Calculated properties

compound; space group; functional; result; experimental value
hexagonal KMgBr3 (potassium magnesium bromide); P63/mmc; r2SCAN; clamped-ion dielectric permittivity ε(∞) 2.89; -
orthorhombic LiBaSb (lithium barium antimonide); Pnma; a calculation of effective masses (r²SCAN on HSE06+D3's structure, without spin-orbit coupling); "smallest principal effective mass of holes 0.43 m_0; maximum eigenvalue of the hole effective-mass tensor 0.77 m_0; energy separation to the next band at the valence band maximum 0.08 eV; minimum CB to CB+1 separation ΔE_min around the CBM 0.36 eV; minimum energy spacing between the highest and second-highest valence bands near the band edge 0.03 eV; r2SCAN mean effective mass m* of the heavier carrier type 0.51 m_0"; -
tetragonal Cs2Ti3O7 (cesium titanium oxide); P-421m; HSE06; computed direct band gap 5.62 eV; -
tetragonal Ba-Pt-Ag compound BaPtAg3; I4mm; r2SCAN; formation energy from the elements -0.28 eV/atom; -
RaBe2N2; I4/mcm; HSE06; computed direct band gap 1.81 eV; -
Ce2BiON; I-4m2; r2SCAN; average volume per atom 21.3 Å³ per atom; -
zircon-type terbium phosphate; -; r2SCAN; average volume per atom 12.1 Å³ per atom; volume = 12.18 Å³/atom (diffraction)
hexagonal ScNbB4 (scandium niobium boride); P6/mmm; r2SCAN; spin polarization of the current (negative for minority spin) 0.0 %; -
monoclinic LiAuF4 (lithium tetrafluoroaurate); C2/c; r2SCAN; formation energy from the elements -1.92 eV/atom; -
cubic Tl3CuI4 (thallium copper iodide); I-43m; r²SCAN+rVV10; average volume per atom 34.8 Å³ per atom; -
trigonal LiAlW2N4 (lithium aluminum tungsten nitride); P-3m1; r2SCAN; average volume per atom 9.3 Å³ per atom; -
IrGaGe; F-43m; r2SCAN; "total solar absorptance of a smooth, flat surface 31 %; Q_LSP (−ε′/ε″) at 800 nm 1.85; spectral reflectance at 800 nm 83 %; visible light transmission (VLT) at 10 nm film thickness 37 %"; -
hexagonal Mo5N6 (molybdenum nitride); P63/mcm; r2SCAN; average volume per atom 10.4 Å³ per atom; -
hexagonal K2CaCu3Sb3 (potassium calcium copper antimonide); P63/mcm; r2SCAN; formation energy from the elements -0.41 eV/atom; -
parascandolaite (potassium magnesium fluoride); -; HSE06, of the electrons alone, at long wavelengths; "refractive index anisotropy (Δn) 0.000; refraction index 1.410"; refractive index = 1.392 (at 589 nm)
V3OsSi4; R3; r2SCAN; "density 7.25 g/cm3; energy relative to the most stable decomposition products 92 meV atom⁻¹; cohesive energy 5.57 eV/atom; Fermi-level density of states 0.46 per eV per atom"; -
Ca4In2N; I41/amd; r²SCAN+rVV10; formation energy from the elements -0.82 eV/atom; -
orthorhombic GeNCl; Pca21; rev-vdW-DF2; average volume per atom 19.9 Å³ per atom; -
hexagonal Hf3Ru3GeAs2; P-62m; PBEsol; magnetization M 0.00 μB per atom; -
LiHSe; R3m; PBE; average volume per atom 20.4 Å³ per atom; -
hexagonal yttrium hydroxide; P63/m; r2SCAN; "density 3.85 g/cm3; energy relative to the most stable decomposition products -19 meV atom⁻¹; cohesive energy 4.91 eV/atom"; density = 3.81 g/cm³ (hexagonal)
RaCaPb2F8; I-4m2; r2SCAN; "density 6.66 g/cm3; cohesive energy 4.67 eV/atom"; -
trigonal CaMg2N2 (calcium magnesium nitride); P-3m1; r2SCAN; density 2.94 g/cm3; -
Hf3Si2; P4/mbm; PET-OMAD, Reuss's bound at 300 K (on a structure that the potential relaxed and DFT didn't); bulk modulus in the Reuss approximation at room temperature computed with a machine-learned force field 124 GPa; -
monoclinic NaSbSe2; C2/c; r2SCAN; "clamped-ion dielectric permittivity ε(∞) 8.72; frequency of the lowest Γ-point optical mode 48 1/cm; wavenumber of the highest vibrational mode at the Brillouin zone center with TO–LO splitting 220 1/cm; mean wavenumber of the polar vibrational modes 70 1/cm"; -
LiBaP; P-6m2; r²SCAN+rVV10; average volume per atom 25.1 Å³ per atom; -
triclinic bismuth tantalate; -; r2SCAN; B0 102 GPa; -
tetragonal CsInTe2 (cesium indium telluride); I-4m2; r²SCAN+rVV10; magnetization M 0.00 μB per atom; -
cubic Pb2GaF7 (lead gallium fluoride); Fm-3m; HSE06; computed direct band gap 1.24 eV; -
CsSnAsF6; R3m; G0W0 with spin-orbit coupling; computed VBM–CBM gap 7.36 eV; -
orthorhombic Er-Cd-Ga compound ErCdGa3; Imma; a learned potential, quasi-harmonic to first order, on a structure that the potential relaxed and DFT didn't; "MLIP-predicted CLTE at room temperature, averaged over the three axes 17.8 ppm/K; Grüneisen γ (300 K, ML potential) 1.88; thermal pressure coefficient at room temperature from a machine-learning potential 3.92 MPa/K; linear thermal expansion coefficient along the a axis at room temperature from a machine-learning potential 17.1 ppm/K; linear thermal expansivity parallel to b at room temperature (machine-learned force field) 19.7 ppm/K; linear thermal expansion coefficient αc at room temperature calculated with a machine learning interatomic potential 16.7 ppm/K"; -
orthorhombic Cu2OF2; Ibam; harmonic phonons (r²SCAN, with PBEsol's Born charges); "frequency of the lowest-lying optic mode at the Brillouin-zone centre (r²SCAN, imaginary taken as negative) -31 1/cm; highest Γ-point phonon frequency without LO-TO splitting (r2SCAN) 670 1/cm; min. cell-doubling phonon freq. (r2SCAN, imaginary as negative) -49 1/cm; r2SCAN imaginary soft-mode frequency (most negative value, 0 if none) -49 1/cm; highest phonon frequency calculated with r2SCAN 675 1/cm"; -